DFT results

With optB88-vdW, we obtain for the (110) surface plane of HNSr (space group I4mm, No. 107) (film thickness 10.6 Å) a surface energy of 0.37 J/m².
With DFT (PBEsol), we obtain for BiGa2O6Sb (space group Cm, No. 8) a volume of 12.9 Å³ per atom.
With DFT-LDA, we obtain for an antimony atom occupying a tin lattice site (site 2 of 3) in CaPd6Sn6 intermetallic (space group C2/m, No. 12) (1 of 12 replaced) a density of states within about 0.4 eV of the Fermi level of 0.425 states/eV per atom.
With DFT (PBEsol), we obtain for a neutral vanadium vacancy defect in CsVN2 (cesium vanadium nitride) (space group Fd-3m, No. 227) (32-atom supercell) a calculated widest gap near the Fermi level of 1.153 eV and a calculated gap between filled and empty levels of 0.000 eV.
With SevenNet-l3i5 (machine-learned potential), we obtain for Fe5Co3PdNi intermetallic (space group P4mm, No. 99) a volume of 11.9 Å³ per atom.
With optB88-vdW, we obtain for the (11-20) surface plane of Sc3HfSn2C2 (scandium hafnium tin carbide) (space group P3m1, No. 156) (film thickness 5.0 Å) (remark: doubtful: it includes the strain energy of another functional's geometry) a surface energy of 1.90 J/m².
Calculations on the (001) surface plane of Na4TlI5 (sodium thallium iodide) (space group Immm, No. 71) (film thickness 11.5 Å) with hybrid DFT (HSE06) yield an electron affinity of 1.90 eV.
With DFT (PBEsol), we obtain for the (110) surface plane of Ta3MoN4 (tantalum molybdenum nitride) (space group P2/m, No. 10) (film thickness 5.0 Å) a mean distance to the nearest neighbour of 2.105 Å, a distance between the film's outermost nuclei of 3.805 Å and a shortest distance between two atoms of 2.060 Å.
Calculations on CdHgSe2Sn4Te4 (space group C2, No. 5) with HSE03 (remark: doubtful: it relaxed to a cell whose proportions differ from the given one's by over 8%) yield a volume of 30.8 Å³ per atom.
With r²SCAN+D3(BJ), we obtain for a carbon atom occupying a sulfur lattice site (site 3 of 3) in Ta2PdS6 (tantalum palladium sulfide) (space group C2/m, No. 12) (1 of 18 replaced) a density of states within about 0.4 eV of the Fermi level of 0.205 states/eV per atom.
Calculations on a two-dimensional crystal of CdBr2 (cadmium bromide) (space group R-3m, No. 166) (3 layers thick) with HSE06+D3 yield an ionization potential of 8.09 eV.
With HISS, we obtain for NbMoW12Al2 (space group C2/m) a density of states within about 0.4 eV of the Fermi level of 0.388 states/eV per atom and an energy of mixing from MoW6Al and NbW6Al in the R-3m structure of -0.912 meV/atom.
Calculations on the (10-10) surface plane of ScAl2 intermetallic (space group P63/mmc, No. 194) (film thickness 9.2 Å) with hybrid DFT (HSE06) yield a work function of 3.64 eV.
With DFT (PBEsol), we obtain for a (010)-oriented film of CuP4 (copper phosphide) (~7 Å thick) a lattice constant a of 4.843 Å, a lattice constant b of 6.951 Å, a mean distance to the nearest neighbour of 2.234 Å and a height between the outermost atoms of 6.440 Å.
Calculations on a bismuth atom occupying a zinc lattice site (6-fold site) in tetragonal O4TiZn2 (1 of 8 replaced) with PBEsol+SOC yield a net spin moment of the cell of 0.923 μB, a largest spin moment on one atom of 0.349 μB and a largest orbital moment on one atom, in size of 0.015 μB.
With MEAM (force field), we obtain for the (100) surface plane of Mn4Co3Ni intermetallic (space group I4/mmm, No. 139) (film thickness 6.0 Å) a surface energy of 1.67 J/m².
With AM05+U, we obtain for Li3MgO (lithium magnesium oxide) (space group R-3m, No. 166) a density of states within about 0.4 eV of the Fermi level of 0.409 states/eV per atom.
Calculations on CGe3Si6 (space group R3m, No. 160) with DFT (PBEsol) (remark: without LO-TO splitting) yield a top optical phonon of 720 cm⁻¹.
With DFT (PBEsol), we obtain for the (10-10) surface plane of GdPt2In intermetallic (space group P63/mmc, No. 194) (film thickness 11.8 Å) a net moment of 1.77 μB per atom.
Calculations on the (10-11) surface plane of PdTl2F6 (palladium thallium fluoride) (space group P-3m1, No. 164) (film thickness 10.4 Å) with hybrid DFT (HSE06) yield a calculated smallest direct gap of 3.752 eV.
With hybrid DFT (HSE06), we obtain for TbTaO4 (space group C2/c) a largest spin moment on one atom of 5.916 μB. Measurements on it find an ordered moment of 7.5 μB (monoclinic fergusonite (M), for Tb, 1.5 K, powder neutron diffraction).
Calculations on a two-dimensional crystal of ordered GeS0.25Se0.75 with DFT (PBEsol) yield a calculated widest gap near the Fermi level of 0.936 eV and a calculated gap between filled and empty levels of 0.936 eV.
Calculations on the (010) surface plane of B2Ba2MnO6 (space group C2/m, No. 12) (film thickness 8.0 Å) with PBEsol+DMFT (remark: not the ground state) yield a largest lasting moment of a d shell in the paramagnet of 4.860 μB and a largest instantaneous moment of a d shell of 4.874 μB.
With DFT-LDA, we obtain for the (110) surface of LiCaCoH6 (space group F-43m) (9.4 Å film) an electron affinity of 3.25 eV.